First-principles data

B1WC predicts that Ag$_2$Se$_3$Si (space group Cc, #9) (on the lattice of Ag2SiS3) has a calculated band gap of 2.2 eV.

LDA predicts that Cs2MnBr4 (space group I4/mmm) (remark: not the ground state) has an electron effective mass of 1.30 electron masses.

PET-MAD-S 1.6+D3(BJ) (machine-learned potential) predicts that Se$_5$Ti (space group Cmcm, #63) has a volume of 24 Å³ per atom.

r²SCAN predicts that K$_2$Se$_5$ (space group C2/m, #12) (at 2 GPa) has an electron effective mass of 0.34 electron masses.

HSE06 predicts that Zn3SSe2 (space group P3m1) has a calculated smallest direct gap of 2.499 eV and a hole mass (harmonic mean over directions) of 0.382 m_e.

In experiments on unstrained LiNbO3 (R3c), the band gap is 4.0 eV (approximate value). vdW-DF-cx predicts that ilmenite LiNbO$_3$ (+1.5% uniaxial strain along [1-100]) has a calculated band gap of 3.9 eV.

PBEsol+D3 gives Al$_5$Ga$_2$P$_7$ (space group R3m, #160) (+2% uniaxial strain along [11-20], other dimensions held) a calculated band gap of 1.3 eV.

r²SCAN predicts that As$_2$SbSc$_4$Se (space group P2/m, #10) has a shortest distance from As to its first shell of neighbours of 2.717 Å and a longest distance from As to its first shell of neighbours of 2.752 Å.

r²SCAN gives AlN$_2$Ti (space group Pmmn, #59) a density of 4.065 g/cm³ and a mean distance to the nearest neighbour of 1.933 Å.

MACE-MPA-0 (machine-learned potential) predicts that Fe$_3$RuTi$_4$ (space group I4/mmm, #139) (at 2 GPa) has a volume of 13 Å³ per atom.

When SeSn (Fm-3m) is measured, the volume is 27.27 Å³/atom (diffraction). rev-vdW-DF2 gives β-SeSn a volume of 27 Å³ per atom.

HSE06 gives CoFeNi (space group Pnma, #62) a calculated band gap of 0.0 eV.

HSE06 predicts that Al$_3$As$_4$In$_4$P$_3$ (space group R3m, #160) (at 3 GPa) has a calculated band gap of 1.4 eV.

Measurements on C2Y (I4/mmm) find a volume of 13.95 Å³/atom (diffraction). PET-MAD-S 1.6 (machine-learned potential) predicts that tetragonal C$_2$Y (space group I4/mmm, #139) has a volume of 14 Å³ per atom.

r2SCAN-L predicts that TaW5Mo4 (space group P4/mmm) (-1.5% biaxial strain in the (001) plane) (remark: doubtful) has a density of states within about 0.2 eV of the Fermi level of 0.521 states/eV per atom.

HSE06 predicts that Sn4Ge2STe5 (space group P3m1) has a calculated smallest direct gap of 0.696 eV.